{"formula": "Hf3Ti2Se7Te3", "sg": "P3m1", "xc": "SCAN+rVV10", "volume [Å³ per atom]": 25.5}
{"formula": "Mo6Co7", "sg": "R-3m", "xc": "r²SCAN", "volume [Å³ per atom]": 12.8, "measured": "volume 12.90 Å³/atom (diffraction)"}
{"formula": "Al8N2P4SbAs", "sg": "Fmm2, No. 42", "xc": "r²SCAN", "volume [Å³ per atom]": 18.5}
{"formula": "CrSeBr (chromium selenide bromide)", "sg": "C2/m, No. 12", "case": "parallel (FM) spin order", "xc": "rVV10", "volume [Å³ per atom]": 23.7}
{"formula": "BAl3SbAs3", "sg": "P3m1, No. 156", "xc": "r²SCAN", "volume [Å³ per atom]": 22.2}
{"formula": "Zn3Pb3S2Se4", "sg": "Cm, No. 8", "xc": "MACE-MPA-0 (machine-learned potential)", "volume [Å³ per atom]": 29.4}
{"formula": "InGa6P7", "sg": "I-4m2", "xc": "HSE06", "volume [Å³ per atom]": 21.0}
{"formula": "VRu7", "sg": "Fm-3m", "xc": "GGA-PBEsol", "volume [Å³ per atom]": 13.3}
{"formula": "Ag4Au4Al", "sg": "Cm", "xc": "GGA-PBEsol", "volume [Å³ per atom]": 16.6}
{"formula": "In2YRbBr6", "sg": "R3, No. 146", "xc": "HSE06", "volume [Å³ per atom]": 41.0}
{"formula": "GaW3C2", "sg": "P63/mmc, No. 194", "xc": "LDA", "volume [Å³ per atom]": 12.1}
{"formula": "LaRu4Sb12", "sg": "Im-3", "xc": "PET-OMat-S (machine-learned potential)", "volume [Å³ per atom]": 24.3}
{"formula": "L12 titanium trialuminide", "sg": "Pm-3m, No. 221", "case": "-2% strain applied along the [110] axis", "xc": "r²SCAN", "volume [Å³ per atom]": 15.3}
{"formula": "NiSrF6", "sg": "R-3, No. 148", "xc": "HSE06", "volume [Å³ per atom]": 14.4, "measured": "NiSrF6 (R-3m): volume 12.02 Å³/atom (diffraction)"}
{"formula": "Sn2Co2Ca", "sg": "I4/mmm, No. 139", "xc": "PET-OMat-S (machine-learned potential)", "volume [Å³ per atom]": 20.3}
{"formula": "RhAgK2Cl6", "sg": "Fm-3m, No. 225", "xc": "PET-OMAD-S (machine-learned potential)", "volume [Å³ per atom]": 24.2}